{"compound": "CuAlW2O8 (copper aluminum tungsten oxide)", "space_group": "P-3m1, trigonal", "method": "r2SCAN meta-GGA", "atomic volume [Å³/atom]": 13}
{"compound": "AlGa2B2As5", "space_group": "P1, triclinic", "method": "MACE-MPA-0 (machine-learned potential)", "atomic volume [Å³/atom]": 19}
{"compound": "ScCu2TaO6 (scandium copper tantalum oxide)", "space_group": "R3, rhombohedral", "method": "r2SCAN meta-GGA", "remark": "doubtful", "lowest zone-center optical phonon frequency (negative if imaginary) [1/cm]": -1754}
{"compound": "NaCrSe2", "space_group": "P-3m1", "system": "at 3 GPa", "method": "r2SCAN meta-GGA", "total magnetic moment per atom [μ_B/atom]": 0.8, "measured": "NaCrSe2 (R-3m) at ambient pressure: saturation moment per atom = 0.75 μB (single crystal, in a saturating field, 2 K, SQUID magnetometry)"}
{"compound": "Ba2Pt6Si", "space_group": "C2/m", "method": "HISS", "mean density of states in a window of roughly ±0.2 eV centred on EF [states/eV per atom]": 0.177}
{"compound": "WRu3CoSi5 (tungsten ruthenium cobalt silicide)", "space_group": "P4mm, tetragonal", "method": "r2SCAN meta-GGA", "a [Å]": 2.911, "length of lattice vector c [Å]": 14.51, "theoretical density [g/cm³]": 9.265, "mean nearest-neighbor separation [Å]": 2.501, "minimum first-shell distance around Ru [Å]": 2.516, "maximum distance from Ru to its first-shell neighbors [Å]": 3.063}
{"compound": "Fe2Sb3 (iron antimonide)", "space_group": "R-3c, rhombohedral", "system": "-1.5% (0001) biaxial strain", "method": "DFT (PBEsol)", "strain perpendicular to the (0001) plane [%]": 1.705}
{"compound": "ordered Sc0.2Al0.4Ga0.4N", "space_group": "Imm2, orthorhombic", "method": "DFT (PBEsol)", "lowest zone-center optical phonon frequency (negative if imaginary) [1/cm]": 113.8}